Calculated properties

## ordered Na0.2Li0.8Cl (space group No. 12)
r2SCAN meta-GGA results
crystallographic density D_x: 2.12 g/cm3
ΔE vs. competing phases: 12 meV/atom
crystal binding energy relative to isolated atoms: 3.45 eV atom⁻¹

## NaSr2Zn2N3 (space group I4/mmm)
r2SCAN meta-GGA results
modulus of rigidity: 31 GPa
elastic modulus (E): 80 GPa

## Tl2AgGaF6 (thallium silver gallium fluoride) (space group No. 166)
r2SCAN meta-GGA results
E_f: -2.20 eV atom⁻¹

## RbBF4 (space group P4/nbm)
r2SCAN meta-GGA results
volume: 15.4 Å³/atom
experimental value: RbBF4 (Pnma): volume 15.61 Å³/atom (diffraction)

## BaMgPtSi2 (barium magnesium platinum silicide) (space group No. 129)
r2SCAN meta-GGA results
volume: 21.6 Å³/atom

## Zn2In2S5 (space group R3m)
HSE06 hybrid DFT results
calculated bandgap: 0.71 eV
experimental value: band gap 2.7 eV (IIIa, 300 K, direct, E perpendicular to c, absorption)

## KBaLaI6 (potassium barium lanthanum iodide) (space group No. 43)
r2SCAN meta-GGA results
E_f: -1.82 eV atom⁻¹

## Ti2Os intermetallic (space group No. 139)
r²SCAN+rVV10, harmonic results
min. optical phonon freq. at Γ (DFT-r2SCAN, neg. if imag.): 211 cm-1
highest zone-centre mode frequency from r²SCAN, neglecting LO–TO splitting: 360 cm-1
lowest cell-doubling phonon frequency (r2SCAN, negative if imaginary): 93 cm-1
largest imaginary phonon frequency (r2SCAN, given as negative, 0 if none): 0 cm-1
highest lattice vibrational frequency from the r2SCAN meta-GGA: 360 cm-1
average phonon frequency ⟨ω⟩ calculated with r2SCAN: 205 cm-1

## Nb2IrZn2Ga intermetallic (space group No. 63)
r2SCAN meta-GGA results
E_f: -0.40 eV atom⁻¹

## post-perovskite CaO3Pt
HSE06 hybrid DFT results
calculated bandgap: 3.11 eV

## NaBF4 (space group P-43m)
HSE06 hybrid DFT results
calculated bandgap: 9.92 eV

## TaBeB (tantalum beryllium boride) (space group No. 62)
r2SCAN meta-GGA results
volume: 10.1 Å³/atom

## SrO2 (strontium oxide) (space group No. 139)
r2SCAN meta-GGA results
crystallographic density D_x: 4.76 g/cm3
crystal binding energy relative to isolated atoms: 4.58 eV atom⁻¹
experimental value: density 4.78 g/cm³

## Cl8OOs2 (space group No. 2)
r²SCAN+rVV10 results
total magnetic moment per atom: 0.00 μB/atom

## Mn2FeTaO6 (manganese iron tantalum oxide) (space group No. 146)
r2SCAN meta-GGA results
volume: 11.1 Å³/atom

## Ba2NiRuO6 (barium nickel ruthenium oxide) (space group No. 225)
r²SCAN+U results
volume: 12.9 Å³/atom

## Li5CuO3 (lithium copper oxide) (space group No. 71)
r²SCANh results
volume: 9.3 Å³/atom

## FeAl3O6 (iron aluminum oxide) (space group No. 155)
r²SCAN+U results
crystallographic density D_x: 4.33 g/cm3
ΔE vs. competing phases: 23 meV/atom

## RbCuSe (rubidium copper selenide) (space group No. 194)
HSE06 hybrid DFT results
calculated bandgap: 1.23 eV

## ThCr2Si2-type Co2Si2Sr
DFT (PBE) results
volume: 16.6 Å³/atom

## Cu3AuSc4O12 (copper gold scandium oxide) (space group No. 6)
r2SCAN meta-GGA results
volume: 11.1 Å³/atom

## CrGe2NaS6 (space group No. 15)
DFT (PBE) results
crystallographic density D_x: 3.26 g/cm3
ΔE vs. competing phases: 93 meV/atom
crystal binding energy relative to isolated atoms: 3.60 eV atom⁻¹

## SrCuAs (strontium copper arsenide) (space group No. 194)
HSE06 hybrid DFT results
total magnetic moment per atom: 0.00 μB/atom

## CeSnI6 (cerium tin iodide) (space group No. 163)
HSE06 hybrid DFT results
calculated minimum vertical gap between the valence and conduction bands: 1.03 eV

## SrLa2Sc2O7 (strontium lanthanum scandium oxide) (space group No. 139)
r2SCAN meta-GGA results
E_f: -3.65 eV atom⁻¹

## NaSbTe2 (space group No. 186)
r2SCAN meta-GGA results
E_f: -0.54 eV atom⁻¹

## B2K2O6V (space group No. 166)
r²SCAN+rVV10 results
remark: the magnetic order is undecided
total magnetic moment per atom: 0.09 μB/atom

## Li3Ni2N2 (lithium nickel nitride) (space group No. 25)
r2SCAN meta-GGA results
E_f: -0.33 eV atom⁻¹

## TaRhSi (tantalum rhodium silicide) (space group No. 189)
r2SCAN meta-GGA results
crystallographic density D_x: 11.85 g/cm3
ΔE vs. competing phases: 107 meV/atom
crystal binding energy relative to isolated atoms: 6.80 eV atom⁻¹
density of states at the Fermi level: 0.44 per eV per atom

## LiMnP (lithium manganese phosphide) (space group No. 129)
a test of r²SCAN's magnetic order (no splitting calculated) results
average altermagnetic spin splitting (HSE06): 0.000 eV

## Li2MgGeO4 (space group Pmn21)
r²SCANh results
calculated minimum vertical gap between the valence and conduction bands: 5.70 eV
crystallographic density D_x: 3.41 g/cm3
ΔE vs. competing phases: -14 meV/atom
experimental value: band gap 5.47 eV (orthorhombic Pmn2_1, powder, 300 K, diffuse reflectance spectroscopy)

## Ca4CoO5 (calcium cobalt oxide) (space group No. 166)
a learned potential, on a structure that the potential relaxed and DFT didn't results
MLIP-relaxed volume (no DFT relaxation): 12.76 Å³/atom
ΔE_f with both energy and relaxation from an ML potential instead of DFT: -2.849 eV atom⁻¹
energy relative to competing phases from a machine-learning potential, on a geometry optimized with the potential but not with DFT: 34 meV/atom